Computed values

SrCoO₂ (P3₁21)
functional: r2SCAN meta-GGA
density of states N(E) averaged over approximately EF ± 0.4 eV: 0.311 states/eV per atom
spin polarization near EF: -99.35 %
highest spin magnetic moment among all atomic sites: 2.279 Bohr magnetons

TaNbN2 (Imm2), (100) surface, 5.9 Å film
functional: WC
calculated bandgap energy: 0.00 eV

TaMoN2 (P-3m1), C substituting for N, 12.5% C
functional: r2SCAN meta-GGA
density of states N(E) averaged over approximately EF ± 0.4 eV: 0.337 states/eV per atom

ordered SnS₀.₂₅Se₀.₂₅Te₀.₅ (P2/m), neutral S_{Te} (site 1 of 2), under -1.5% of biaxial strain in the (001) plane (on the ordered crystal's own axes), 32-atom cell
functional: DFT-LDA
calculated maximum gap around the Fermi energy: 0.277 eV
calculated highest occupied to lowest unoccupied eigenvalue gap: 0.277 eV

CoC₂N₂S₂ (C2/m), sheet, 1 layer
functional: DFT (PBE)
highest spin magnetic moment among all atomic sites: 0.800 Bohr magnetons

SiO₂ (P1), neutral V_{O} (site 6 of 8), 24-atom cell
functional: HSE06 hybrid DFT
calculated maximum gap around the Fermi energy: 6.648 eV
calculated highest occupied to lowest unoccupied eigenvalue gap: 6.648 eV
experimental value: undoped SiO2 (phase not stated): band gap 9.0 eV (indirect)

(100)-oriented PtNiSi₂ surface (Pmn2₁), 3.5 Å film
functional: RPBE
density of states N(E) averaged over approximately EF ± 0.2 eV: 0.636 states/eV per atom

HfNbV₄ (R-3m)
functional: PET-MAD-S 1.6 (machine-learned potential)
mean atomic volume: 15.8 Å^3/atom

ordered In₀.₅Al₀.₅Se, sheet
functional: DFT (PBEsol)
highest Γ-point phonon frequency of the simulation cell: 391.3 cm⁻¹

PtNiGeSi (Pmc2₁)
functional: DFT (PBE)
remark: doubtful: it includes the strain energy of another functional's geometry
enthalpy of formation: -0.48 eV per atom

(100)-oriented polar orthorhombic ZrO₂ surface, 5.3 Å film
functional: DFT (PBE)
CBM depth below vacuum: 3.50 eV
experimental value: ZrO2 (phase not stated): electron affinity 2.5 eV

2H-MoTe₂ (P6₃/mmc), sheet, 2 layers
functional: HSE06@PBE
CBM depth below vacuum: 3.51 eV
experimental value: MoTe2 (P63/mmc): electron affinity 4.14 eV (film, 5.6 nm, UPS valence edge combined with the Tauc gap)